Computed values

| Crystal | Symmetry | System | Functional | Remark | Result | experimental value |
|---|---|---|---|---|---|---|
| AuLaO3 | P2_1/m, monoclinic | Mg incorporated on the Au sublattice (MgAu), 1 of 6 replaced | CAM-B3LYP | - | theoretical maximum gap around the Fermi energy 3.495 eV; theoretical energy gap between occupied and unoccupied states 2.175 eV; net magnetic moment of the simulation cell (spin only) 1 Bohr magnetons; maximum spin magnetic moment on a single atom 0.316 Bohr magnetons | - |
| IrAsTe | Pmn21 | - | MGGAC | - | theoretical maximum gap around the Fermi energy 0.801 eV; theoretical energy gap between occupied and unoccupied states 0.801 eV | - |
| TlRbC2O6 | R-3, rhombohedral | - | PBEsol | doubtful | theoretical maximum gap around the Fermi energy 1.832 eV | - |
| WSSe | - | Sb incorporated on the W sublattice (SbW) (next to 4 S and 2 Se) in a sheet, with 25% antimony | HSE06 | - | theoretical maximum gap around the Fermi energy 0.401 eV; theoretical energy gap between occupied and unoccupied states 0.000 eV | - |
| rhombohedral perovskite AlBiO3 | - | - | vdW-DF3-opt1 | - | theoretical maximum gap around the Fermi energy 2.821 eV; theoretical energy gap between occupied and unoccupied states 2.821 eV | - |
| monoclinic Ga2S3 | - | Li incorporated on the Ga sublattice (LiGa) (site 1 of 2), 1 of 24 replaced | r2SCAN | doubtful: the moment doesn't fit the electron count, so bands are partly filled on this k-mesh | theoretical maximum gap around the Fermi energy 1.764 eV; theoretical energy gap between occupied and unoccupied states 0.000 eV | undoped Ga2S3 (Cc): band gap = 3.2 eV |
| RbFeS2 | Immm | Mn substituting for Fe, 1 in 8 | DSH | - | theoretical maximum gap around the Fermi energy 2.197 eV; theoretical energy gap between occupied and unoccupied states 1.032 eV; net magnetic moment of the simulation cell (spin only) 1 Bohr magnetons; maximum spin magnetic moment on a single atom 4.107 Bohr magnetons | - |
| Hg3PbTe4 | P-43m, cubic | Sb incorporated on the Pb sublattice (SbPb), 1 of 4 replaced | HSE06 | doubtful | theoretical maximum gap around the Fermi energy 0.448 eV; theoretical energy gap between occupied and unoccupied states 0.000 eV | - |
| Ga6InP7 | R3m, rhombohedral | - | HSE06 | - | theoretical maximum gap around the Fermi energy 1.986 eV; theoretical energy gap between occupied and unoccupied states 1.986 eV | - |
| Al8Ga4P11Se | Cm, monoclinic | - | r²SCAN+rVV10 | - | theoretical maximum gap around the Fermi energy 1.642 eV; theoretical energy gap between occupied and unoccupied states 0.000 eV | - |
| HfZnN2 | P3m1, trigonal | Ge incorporated on the N sublattice (GeN) (6-fold site), 1 of 18 replaced | DD-RSH-CAM | doubtful | theoretical maximum gap around the Fermi energy 1.095 eV; theoretical energy gap between occupied and unoccupied states 1.095 eV | - |
| SrRuP2O8 | C2/m | - | HSE06 | doubtful | theoretical maximum gap around the Fermi energy 1.973 eV | - |
| ordered In0.5Al0.5As0.75Sb0.25 | P3m1, trigonal | Bi incorporated on the Sb sublattice (BiSb), 1 of 4 replaced | HSE06 | - | theoretical maximum gap around the Fermi energy 0.734 eV; theoretical energy gap between occupied and unoccupied states 0.734 eV | - |
| TiZn2O4 | P4_322, tetragonal | Bi incorporated on the Zn sublattice (BiZn) (6-fold site), 1 of 8 replaced | PBEsol+U | - | theoretical maximum gap around the Fermi energy 1.111 eV; theoretical energy gap between occupied and unoccupied states 0.316 eV | undoped TiZn2O4 (cubic inverse spinel, Fd-3m): optical gap = 3.56 eV (direct Tauc plot, phase assigned within multiphase powder, diffuse reflectance Tauc plot) |
| titanite-type CaGe2O5 | C2/c, monoclinic | P incorporated on the Ge sublattice (PGe) (6-fold site), 1 of 8 replaced | HSE06 | doubtful: the cells may differ in a second way, such as a distortion that only some of them made, so their differences needn't come from the stated change | theoretical maximum gap around the Fermi energy 4.066 eV | - |
| Sb2Se2Te | R3m, rhombohedral | Cl incorporated on the Te sublattice (ClTe), 1 of 7 replaced | TASK | - | theoretical maximum gap around the Fermi energy 0.865 eV; theoretical energy gap between occupied and unoccupied states 0.000 eV | - |
| IrNaS2 | P-3m1, trigonal | neutral Li in an interstitial position (Li_i), 36 atoms per supercell | vdW-DF | - | theoretical maximum gap around the Fermi energy 1.165 eV; theoretical energy gap between occupied and unoccupied states 0.000 eV | - |
| wurtzite SiC | - | Pb incorporated on the Si sublattice (PbSi), with 2.78% lead | DSH | - | theoretical maximum gap around the Fermi energy 3.441 eV; theoretical energy gap between occupied and unoccupied states 3.441 eV | undoped SiC (2H, P63mc): band gap = 3.2 eV |
| Tl2CO3 | C2/m | - | DD-r²SCANH | - | theoretical maximum gap around the Fermi energy 4.667 eV; theoretical energy gap between occupied and unoccupied states 4.667 eV | - |
| FeInB2O6 | R-3, rhombohedral | Mg incorporated on the In sublattice (MgIn), 1 of 7 replaced | HSE06 | not the ground state; doubtful: the run may have ended in a false, metastable or unconverged electronic or spin state | theoretical maximum gap around the Fermi energy 3.365 eV; theoretical energy gap between occupied and unoccupied states 0.000 eV | - |
| Al2HgSeTe3 | P1, triclinic | Sb incorporated on the Se sublattice (SbSe), 1 of 5 replaced | B3LYP | - | theoretical maximum gap around the Fermi energy 1.387 eV; theoretical energy gap between occupied and unoccupied states 1.387 eV; net magnetic moment of the simulation cell (spin only) 1 Bohr magnetons; maximum spin magnetic moment on a single atom 0.453 Bohr magnetons | - |
| Ag2Ba2SeTeF2 | P4mm, tetragonal | - | HSE06 | - | theoretical maximum gap around the Fermi energy 2.242 eV; theoretical energy gap between occupied and unoccupied states 2.242 eV | - |
| perovskite CrScO3 | - | - | RS-DDH | not the ground state | theoretical maximum gap around the Fermi energy 3.751 eV; theoretical energy gap between occupied and unoccupied states 3.751 eV; maximum spin magnetic moment on a single atom 2.548 Bohr magnetons | ordered moment = 2.7 μB (for Cr, 1.5 K, neutron powder diffraction) |
| OsKF6 | R-3, rhombohedral | - | DSH | - | theoretical maximum gap around the Fermi energy 7.200 eV; theoretical energy gap between occupied and unoccupied states 7.200 eV; maximum spin magnetic moment on a single atom 2.520 Bohr magnetons | - |